Simulation summary

monoclinic Al2Co3Nb4Ni3 (Pm) by AM05 => calculated band gap 0.00 eV
RhNi3Cu4 (I4/mmm), at 5 GPa by DFT-r2SCAN => volume 11.2 Å3/atom
trigonal antimony telluride (P-3m1), uniaxial strain ∥ [1-100]: +2% by rev-vdW-DF2 (remark: doubtful: the gap is so narrow that the bands may be crossed or inverted) => calculated band gap 0.10 eV [measured: unstrained Sb2Te3 (rhombohedral, R-3m): band gap = 0.3 eV]
monoclinic N2SSeSr5 (Cm) by GLLB-SC => hole effective mass (harmonic mean over directions) 2.416 mₑ
orthorhombic GaKOS (Pmm2) by DFT-PBEsol => volume 20.2 Å3/atom
Ti2WB2 (P4/mbm) by DFT-HSE06 => formation energy per atom -0.71 eV atom⁻¹
Zr2GaB (R-3m), -0.5% biaxial strain in the (11-20) plane by DFT-PBEsol => calculated band gap 0.00 eV
ZrPoTe (P63mc) by LDA (VWN) => calculated band gap 0.00 eV
orthorhombic CuIrMgZn (Pmmm) by TPSS => mean density of states in a window of roughly ±0.2 eV centred on EF 0.280 states/eV per atom, Fermi velocity averaged over the Fermi surface 6.914 10⁵ m/s
trigonal CaIrO6Rh (P-31m) by SOGGA => total magnetic moment per atom 0.22 μB/atom
Rb2NiF5 (P4/mmm), no spin by DFT-r2SCAN => mean density of states in a window of roughly ±0.4 eV centred on EF 0.133 states/eV per atom, relative energy E_rel (FM-initialized state taken as zero) 208.2 meV per Ni atom
tetragonal Al3La2Pd4Si (P-4m2) by SevenNet-0 (machine-learned potential) => formation energy per atom -0.88 eV atom⁻¹
Y2Co3RuGe4 (P-4m2) by WC (remark: doubtful) => total magnetic moment per atom 0.08 μB/atom
rhombohedral C4HfOZr7 (R3m) by DFT-PBEsol => bulk modulus B0 161 GPa
tetragonal NpOSe (P4/nmm) by PBEsol+SOC => total magnetic moment per atom 0.89 μB/atom
monoclinic C6H4BrNO (P2_1), under 1 GPa by optPBE-vdW (remark: doubtful: it relaxed to a cell whose proportions differ from the given one's by over 8%) => volume 11.3 Å3/atom [measured: C6H4BrNO (P21) at ambient pressure: volume = 11.84 Å³/atom (100 K, diffraction)]
orthorhombic CoGeW (Pnma) by MS2 (remark: doubtful: it includes the strain energy of another functional's geometry) => formation energy per atom -0.04 eV atom⁻¹
tetragonal CoLiPbZr (P4_2/mmc) by BEEF-vdW (remark: doubtful: it includes the strain energy of another functional's geometry) => relative energy E_rel (reference: F-43m ordering) 150.9 meV per atom
tetragonal CdMgRh8Sn2Zn4 (I4/mmm), lattice parameters set to MgCdRh8Zn4Ge2 values by DFT-HSE06 => mean density of states in a window of roughly ±0.4 eV centred on EF 0.249 states/eV per atom
rhombohedral BiCuSSi (R3m) by DFT-HSE06 => volume 23.5 Å3/atom
orthorhombic MnPd11 (Immm), (001) plane strained biaxially by +0.8% by DFT-r2SCAN (remark: not the ground state) => total magnetic moment per atom 0.67 μB/atom
tetragonal In2PSb (P-4m2), under 6 GPa by DFT-r2SCAN => mean density of states in a window of roughly ±0.2 eV centred on EF 0.347 states/eV per atom, Fermi velocity averaged over the Fermi surface 10.76 10⁵ m/s
monoclinic HfSe6TaZr (Cm) by vdW-DF-C09 (remark: doubtful: it includes the strain energy of another functional's geometry) => formation energy per atom -1.18 eV atom⁻¹
monoclinic CaP6Pt (C2/m) by TASK (remark: doubtful) => electron effective mass m* 0.46 mₑ